| Formula | Symmetry | Case | experiment | Functional | Remark | Result |
|---|---|---|---|---|---|---|
| PdNiTl2Cs2Se4 | Pmm2 | (1,1) superlattice | - | r2SCAN+rVV10 | doubtful | directionally averaged hole effective mass (harmonic mean) 0.815 m_0 |
| ordered Sr1.5Ca0.5AgSb | P-4m2 | - | - | GGA-PBEsol | - | mean atomic volume 28.9 Å3/atom |
| FeMnMo2V4 | Pmm2 | - | - | SevenNet-0 (machine-learned potential) | - | mean atomic volume 13.2 Å3/atom |
| InZr2Mg | P4/mmm | - | - | HISS | - | electronic density of states near the Fermi level (within about 0.4 eV) 0.648 states/eV per atom |
| CsBiS2 | R3m | - | - | r²SCAN | - | directionally averaged hole effective mass (harmonic mean) 1.636 m_0 |
| beta-Co | - | - | Co (cubic close-packed (fcc), nanocrystalline, Fm-3m): ordered moment 1.8 μB (film, 21.6 nm, for Co, 300 K, SQUID magnetometry) | PBEsol+SOC | - | electronic density of states near the Fermi level (within about 0.4 eV) 1.140 states/eV per atom; maximum atom-resolved spin moment 1.624 μB; max. abs. orbital moment on a single atom 0.068 μB |
| Al4NiPtAgCo | Pmmm | (1,1) superlattice | - | GGA-PBEsol | - | ΔH_f -0.57 eV/atom |
| CoIrGe | P4/nmm | - | - | r²SCAN | doubtful: the cells may be in different spin or electronic states, so their differences needn't come from the stated change | reflectivity at 589 nm 52.76 %; n at 589 nm 3.610; extinction coefficient κ (λ = 589 nm) 3.052; n at 193 nm 1.945; extinction coefficient κ (λ = 193 nm) 2.215 |
| ordered Ba0.5Sr0.5O2 | P-1 | (2,2) superlattice | - | MACE-MPA-0 (machine-learned potential) | - | ΔH_f -2.04 eV/atom |
| Cd2C3 | C2/m | - | - | M11-L | - | median optical transition energy 4.356 eV |
| NbTaZrN | P21/m | (2,2) superlattice | - | r²SCAN | - | mean shortest distance from Ta to any other atom 2.462 Å; mean shortest distance from Nb to any other atom 2.451 Å |
| CdTeSe2 | C2/m | - | - | GGA-PBEsol | - | ΔH_f -0.21 eV/atom |